Formula & Symmetry & Case & Theory & Remark & Result & observed \\
\hline
RhIrV$_{2}$ & Cmmm & - & DFT (LDA) & - & N(E) within ~0.2 eV of E$_{F}$ 0.728 states/eV per atom & - \\
Zn$_{2}$TaTi$_{3}$C$_{2}$ & P3m1 & - & PET-MAD-S 1.6 (machine-learned potential) & - & bulk modulus B 144 GPa & - \\
spinel titanium(IV) sulfide & - & -2.4% [001] uniaxial strain & DFT-r2SCAN & - & E(ε) − E(0) 2.420 meV per atom; uniaxial stress (tension positive) -1.482 GPa & - \\
ScSbS & P4/nmm & +4.5% [001] uniaxial strain & DFT-r2SCAN & - & calculated energy band gap 0.00 eV & - \\
D1a Cu$_{4}$Ti & - & - & EAM (force field) & without LO-TO splitting & maximum zone-center phonon frequency (no LO-TO splitting) 282 cm-1 & - \\
Ti4Al3 & P6/mmm & - & EAM (force field) & doubtful: it relaxed to a cell whose proportions differ from the given one's by over 8% & mean atomic volume 16.8 Å^3/atom & - \\
PdPtCoFe & Pmmm & - & MACE-MPA-0 (machine-learned potential) & - & G$_{H}$ 93.00 GPa; Hill Young's modulus E$_{H}$ 241.1 GPa; Poisson's ratio from the Hill-averaged bulk and shear moduli 0.296; polycrystalline longitudinal sound velocity 5.064 km/s; speed of sound (shear waves, polycrystal) 2.725 km/s; Debye temperature Θ$_{D}$ from the average sound velocity 377.6 K & - \\
CClN & Pmmn & - & rVV10 & doubtful & lattice parameter along the a axis 3.785 Å & a = 3.977, b = 5.684, c = 5.74 Å (diffraction, on the paper's own axes) \\
Co2Pt & P-3m1 & +2% biaxial strain in the (0001) plane, other dimensions held & MEAM (force field) & - & E(ε) − E(0) 15.94 meV per atom; mean biaxial stress (tension positive) 9.408 GPa & - \\
MnMg$_{2}$N$_{3}$ & P-1 & uniaxial ε_[001] = -3%, ε$_{⊥}$ = 0 & DFT-PBEsol & doubtful: the gap is so narrow that the bands may be crossed or inverted & calculated direct band gap 0.170 eV & - \\
NpPd3 & Pm-3m & - & DFT-PBEsol & - & magnetization M 0.00 μB/atom & - \\
CrSrO$_{2}$ & P4/mmm & biaxial ε$_{∥}$ = +1%, (100) plane & DFT-r2SCAN & - & mean atomic volume 13.8 Å^3/atom & - \\
V3Mo2 & R-3m & - & SevenNet-l3i5 (machine-learned potential) & - & ΔE$_{f}$ -0.09 eV/atom & - \\
FeTa$_{4}$P & P4/mcc & biaxial ε$_{∥}$ = -1.2%, (001) plane & DFT-r2SCAN & - & mean atomic volume 15.4 Å^3/atom & - \\
MnMg$_{3}$O$_{4}$ & Pmmm & - & DFT-PBEsol & - & lattice parameter along the a axis 3.000 Å; lattice parameter b 4.258 Å; lattice parameter c 6.052 Å; crystallographic density D$_{x}$ 4.121 g/cm³; mean nearest-neighbour (NN) spacing 2.107 Å; shortest center-to-vertex distance in the Mn coordination polyhedron 2.129 Å & - \\
TiSiC$_{2}$ & R3m & - & SevenNet-0 (machine-learned potential) & - & mean atomic volume 11.7 Å^3/atom & - \\